At the rev-vdW-DF2 level, B₂NP [P-6m2] shows a calculated density of 2.240 g/cc, an average distance from each atom to its closest neighbor of 1.688 angstrom, a unit cell dimension a of 2.923 angstrom and a ⟨dNN⟩ (P site, 3-fold coordination) of 1.688 angstrom. According to B3LYP, Ba3WS6 [Fm-3m] has a calculated electronic band gap of 1.12 eV. According to PBE+D3, antimony sulfide bromide (SbSBr) [Pnma] ((010)-plane biaxial strain: +2%) has an electron effective mass of 0.37 m₀. At the PBE+D3(BJ) level, calcium carbonate (CaCO₃) [Pnma] ((010)-plane biaxial strain: +2%) shows an electron effective mass of 1.40 m₀. According to GGA-PBE, M'-type yttrium orthotantalate (+2% biaxial strain parallel to (010), zero out-of-plane strain) has an average distance from each atom to its closest neighbor of 2.006 angstrom, a shortest Y nearest-neighbour distance of 2.328 angstrom and a longest center-to-vertex distance in the Y coordination polyhedron of 2.666 angstrom. At the GGA-PBEsol level, AlPb₂VO₆ [Amm2] shows a hole conductivity effective mass (directional harmonic mean) of 0.370 m₀. In experiments on CdSe (P63mc), the volume is 28.05 Å³/atom (diffraction). At the DFT-LDA level, zinc-blende CdSe [F-43m] shows a mean atomic volume of 27.2 Å^3/atom. At the GGA-PBE level, SnSi₅Ge₆ [Cm] (uniaxial [100] strain of +1.2%) shows a longest center-to-vertex distance in the Sn coordination polyhedron of 2.660 angstrom and an average strain perpendicular to the loading direction of -0.191 %. According to GGA-PBE, SnSiO₄ [Pmmm] has an electron effective mass of 0.25 m₀. According to PW91, an atomically thin sheet of Sn₃S₂Se₄ (remark: doubtful) has an ionization potential of 6.26 eV. At the PET-OMat-S (machine-learned potential) level, Ti2C [Fd-3m] (+3% biaxial strain in the (001) plane, other dimensions held) shows an E_strain of 21.20 meV atom⁻¹ and a mean in-plane normal stress in the tension-positive convention of 7.825 GPa. According to r2SCAN meta-GGA, Li₂InCd [Fm-3m] has a calculated electronic band gap of 0.00 eV.